When Ag$_3$PS$_4$ (Pmn2$_1$, No. 31) is calculated with DSH, the calculated largest energy gap near the Fermi level is 2.675 eV and the calculated energy gap between occupied and unoccupied states is 2.675 eV. Measurements on Ag3PS4 (Pmn21) find an optical gap of 2.43 eV (at room temperature, by diffuse reflectance).
We ran hybrid DFT (HSE06) on V$_2$S$_3$ (R-3c, No. 167) and found that its calculated band gap is 0.00 eV.
When a neutral Co vacancy (14-fold site) in Fe2Co3Pt (P-3m1) (36-atom cell, from the pure elements) is calculated with DFT (r2SCAN), the defect formation energy is 1.82 eV.
We ran DFT (r2SCAN) on HfPd4In3 (I4/mmm) and found that its unit-cell edge length a is 4.657 Å, its lattice constant c is 12.93 Å, its density is 11.24 g/cm³, its average nearest-neighbor distance is 2.824 Å and its minimum atomic pair distance r$_{min}$ is 2.816 Å.
We ran r²SCAN+D3(BJ) on Bi substituting for Te (next to 2 Cd and 2 Zn) in CdZn3Se2Te2 (Amm2) (1 in 8) (remark: doubtful: it includes the strain energy of another functional's geometry) and found that its energy of substitution is 2.07 eV.
We ran DFT (PBEsol) on Tl$_2$CuCl$_2$Br$_2$ (I4/mmm, No. 139) and found that its calculated band gap is 0.00 eV.
We ran hybrid DFT (HSE06) on a neutral Ti vacancy in TiNi2Al (P63/mmc) (32-atom cell, from the pure elements) (remark: doubtful: it includes the strain energy of another functional's geometry) and found that its defect formation energy is 4.26 eV.
When a two-dimensional crystal of FeTa$_2$S$_6$ (C2/m, No. 12) (number of layers: 2) is calculated with rVV10, the density of states N(E) averaged over approximately E$_F$ ± 0.2 eV is 0.320 states/eV per atom, the electron spin polarization in an energy window around E$_F$ is -51.69 % and the largest on-site spin moment is 2.128 Bohr magnetons.
When a sheet of In4Se3S is calculated with hybrid DFT (HSE06), the calculated largest energy gap near the Fermi level is 2.388 eV and the calculated energy gap between occupied and unoccupied states is 2.388 eV.
We ran r²SCAN+SOC on the (100) surface of LaNb2Al4 (I4/mmm) (7.0 Å film) and found that its work function φ is 4.31 eV.
We ran DFT (r2SCAN) on substitutional Sr on the Cs site in Cs$_2$Hg$_3$I$_8$ (P1, No. 1) (1 out of 4) and found that its average distance from the dopant site to its 8 nearest neighbors is 3.579 Å and its relative change in mean atomic volume is -1.317 %.
We ran DFT (r2SCAN) on CaY2O4 (Fd-3m) and found that its unit-cell edge length a is 9.600 Å.
When substitutional Mg on the Zn site (next to 3 S and 1 Te) in Zn$_3$S$_2$Te (R3m, No. 160) (1 out of 12) is calculated with hybrid DFT (HSE06), the calculated largest energy gap near the Fermi level is 1.414 eV and the calculated energy gap between occupied and unoccupied states is 1.414 eV.
We ran DFT-LDA on NbFeP (Pnma, No. 62) and found that its density of states N(E) averaged over approximately E$_F$ ± 0.4 eV is 0.505 states/eV per atom.
When a neutral In-on-Ag antisite in Zr5AgIn3 (P63/mcm) (36-atom cell) is calculated with BLYP, the density of states N(E) averaged over approximately E$_F$ ± 0.4 eV is 0.957 states/eV per atom.
We ran DFT (r2SCAN) on a neutral Ni antisite on the Sc site in ScIr$_2$NiB (P4/mmm, No. 123) (supercell size: 30 atoms) (remark: doubtful) and found that its density of states N(E) averaged over approximately E$_F$ ± 0.4 eV is 0.465 states/eV per atom and its electron spin polarization in an energy window around E$_F$ is -16.54 %.
We ran optB88-vdW on the (110) face of Sc$_4$TiN$_5$ (I4/mmm, No. 139) (film thickness 8.8 Å) and found that its density of states N(E) averaged over approximately E$_F$ ± 0.2 eV is 0.158 states/eV per atom.
When the (100) surface of BaPtIn3 (P4/nmm) (9.6 Å film) is calculated with vdW-DF3-opt1, the work function φ is 3.74 eV.
When substitutional Hg on the Ag site in Rb$_2$AgFeF$_6$ (Fm-3m, No. 225) (1 out of 4) is calculated with revTPSS (remark: not the ground state; doubtful: it includes the strain energy of another functional's geometry), the energy of substitution is 0.54 eV.
We ran rev-vdW-DF2 on SrMg$_4$ (I4/m, No. 87) and found that its density of states N(E) averaged over approximately E$_F$ ± 0.2 eV is 0.453 states/eV per atom.
When the (001) face of MgV$_4$S$_8$ (F-43m, No. 216) (film thickness 14.6 Å) is calculated with HLE16, the largest on-site spin moment is 2.292 Bohr magnetons.
When a neutral N antisite on the C site in CrNbCN (R3m, No. 160) (supercell size: 28 atoms, reference: pure elements) is calculated with DFT (PBEsol), the defect formation energy is -1.29 eV.
When the neutral Sc self-interstitial in YLuSc$_2$O$_6$ (R3, No. 146) (supercell size: 40 atoms, reference: pure elements) is calculated with MACE-MPA-0+D3(BJ) (machine-learned potential), the defect formation energy is 1.02 eV.
When substitutional Cl on the Te site in CdI2-type TiTe$_2$ (1 out of 18) is calculated with r²SCAN+D3(BJ), the unit-cell edge length a is 3.756 Å, the lattice constant c is 6.611 Å, the average distance from the dopant site to its 3 nearest neighbors is 2.568 Å and the relative change in mean atomic volume is -0.260 %.
We ran hybrid DFT (HSE06) on Pt$_8$Ag (I4/mmm, No. 139) and found that its density of states N(E) averaged over approximately E$_F$ ± 0.4 eV is 0.804 states/eV per atom.
We ran optB88-vdW on the (110) face of Hf$_4$MoPd (P4/mmm, No. 123) (film thickness 7.0 Å) and found that its work function φ is 4.38 eV.
We ran DFT (PBEsol) on the (110) surface of KIn2ClBr2 (I4/mmm) (6.4 Å film) and found that its electron affinity χ is 2.21 eV.
We ran DFT (PBEsol) on the (110) face of Mn$_3$Co$_5$Ni$_2$ (P4/mmm, No. 123) (film thickness 5.2 Å) (remark: not the ground state) and found that its surface energy is 2.86 J m-2.
When the (100) face of La$_2$Sc$_2$BiSb (I4mm, No. 107) (film thickness 6.8 Å) is calculated with DFT (r2SCAN), the density of states N(E) averaged over approximately E$_F$ ± 0.2 eV is 1.411 states/eV per atom.
When Al$_2$SiS (I-42d, No. 122) is calculated with PET-OMat-S (machine-learned potential), the ΔH$_f$ is -0.36 eV per atom.
We ran r²SCAN+SOC on In$_5$Sn$_3$ (P4/mmm, No. 123) (remark: doubtful: it includes the strain energy of another functional's geometry) and found that its ΔH$_f$ is 0.09 eV per atom.
We ran r²SCAN-L on substitutional Sn on the Al site (next to 6 Al and 6 Cu) in NiCu$_2$Al$_2$ (R3m, No. 160) (1 out of 14) (remark: doubtful: it includes the strain energy of another functional's geometry) and found that its energy of substitution is 1.47 eV.